Calculated properties

* Cu3Pt (Pm-3m): HSE06 E_f -0.19 eV atom⁻¹; vs lab value: formation enthalpy -43.19 kJ/mol (powder, direct synthesis calorimetry)
* SrPt3Si2 (P6/mmm): SevenNet-0 (machine-learned potential) E_f -0.90 eV atom⁻¹